trigonal Sn₃Ge₁₂C (P3m1, trigonal) was studied in BLYP, where its volume equals 26.9 Å³/atom.

Within mBEEF, tetragonal ordered BaMg₀.₅Hg₀.₅As₂ (I-4m2, tetragonal) is found to have a volume of 26.9 Å³/atom.

Within r²SCAN, orthorhombic Sc₃Mn₂PtGe₃ (Amm2, orthorhombic) (magnetic ordering: ferromagnetic) is found to have a volume of 17.3 Å³/atom.

La4Ni8CuAgSb6 (I-42m) was studied in GGA-PBEsol, where its volume equals 18.9 Å³/atom.

cubic ScCu₂Zn (Fm-3m, cubic) was studied in GGA-PBEsol, where its volume equals 14.2 Å³/atom.

Within GGA-PBEsol, tetragonal Au₃AgIn₃Sb₂ (I-4m2, tetragonal) (biaxial ε_∥ = -2%, (110) plane) is found to have a volume of 23.2 Å³/atom.

Within PET-OMat-S+D3(BJ) (machine-learned potential), triclinic C₁₄H₂₂Cl₂Cu₂N₄O₂ (P-1, triclinic) is found to have a volume of 9.4 Å³/atom. In experiments on it, the volume is 9.98 Å³/atom (293 K, diffraction).

Within HSE12, WAu3 (Pmmn) (+1.5% uniaxial strain along [010]) is found to have a volume of 16.8 Å³/atom.

Within GGA-PBEsol, ScAuIn5 (P4/mmm) (-3% uniaxial strain along [001]) is found to have a volume of 22.7 Å³/atom.

monoclinic AgCu₂In₅ (Cm, monoclinic) (biaxial ε_∥ = -0.8%, (001) plane) was studied in PET-OMAD-S (machine-learned potential), where its volume equals 20.0 Å³/atom.

monoclinic Ti₅Co₂ (C2/c, monoclinic) (external pressure of 15 GPa) was studied in HSE06, where its volume equals 13.9 Å³/atom.

In2AlGa2P4As (Cm) was studied in GGA-PBEsol, where its volume equals 22.6 Å³/atom.